First-principles data

| Crystal | Space group | Method | Result | expt. |
|---|---|---|---|---|
| AgInO8W2 | C2/c | r2SCAN | mean atomic volume 12 Å^3/atom | AgInO8W2 (P2/c): volume 12.95 Å³/atom (diffraction) |
| Sr2GeSe2S2 | P21/m | r²SCAN+rVV10 | electron effective mass along a direction 3° from [001] 0.32 m_0; electron m* (∥ b) 0.91 m_0; CB effective mass m_e* at 3° from the a* direction 8.0 m_0 | - |
| Ag2La2Mg | P4/mbm | r2SCAN | shear modulus of elasticity 14.3 GPa; Young's modulus (Y) 39.3 GPa; Poisson's ratio σ 0.37; density 6.18 g/cm^3; bulk modulus B 51.7 GPa; universal anisotropy 1.1 | - |
| Gd2NaO6Ru | P2_1/c | r2SCAN | average QTAIM atomic volume of Na 7.0 Å³; average QTAIM atomic volume of Gd 14.4 Å³; average QTAIM atomic volume of Ru 9.6 Å³; average QTAIM atomic volume of O 13.1 Å³ | - |